Benchmark for diaboleite (Pb2Cu(OH)4Cl2)

Highest zone-center phonon (calculated without LO-TO splitting). Calculations give 3626 cm⁻¹ with r2SCAN+rVV10. In the lab it is 3525 cm⁻¹ (Raman microprobe at 633 nm).

Lattice constant a. Calculations give 5.871 Å with r2SCAN meta-GGA, 5.823 Å with DFT (PBEsol) and 5.897 Å with HSE06 hybrid DFT. In the lab it is 5.87 Å (diaboleite), 5.869 Å (diaboleite, X-ray powder diffraction), 5.84 Å (diaboleite, single crystal, Weissenberg and Laue X-ray) and 5.88 Å (diffraction).

Density. Calculations give 5.51 g/cm³ with r2SCAN+U+rVV10, 5.524 g/cm³ with DFT (PBEsol), 5.392 g/cm³ with r2SCAN meta-GGA and 5.51 g/cm³ with r2SCAN+rVV10. Measurements give 5.42 g/cm³ (diaboleite, single crystal, microbalance), 5.48 g/cm³ (diaboleite) and 5.41 g/cm³ (diaboleite, calculated from unit cell, X-ray).

Lattice constant c. Calculations give 5.59 Å with HSE06 hybrid DFT, 5.464 Å with DFT (PBEsol) and 5.512 Å with r2SCAN meta-GGA. Measurements give 5.5 Å (diffraction) and 5.494 Å (diaboleite).

Volume. Calculations give 14.25 Å³/atom with DFT (PBEsol), 14.3 Å³/atom with r2SCAN+U+rVV10, 15.13 Å³/atom with PBE+U, 14.3 Å³/atom with r2SCAN+rVV10, 15.24 Å³/atom with CHGNet 0.3.0 (machine-learned potential), 15.38 Å³/atom with SevenNet-l3i5 (machine-learned potential), 15.26 Å³/atom with SevenNet-0 (machine-learned potential) and 14.61 Å³/atom with r2SCAN meta-GGA. Experiment gives 14.63 Å³/atom (diffraction).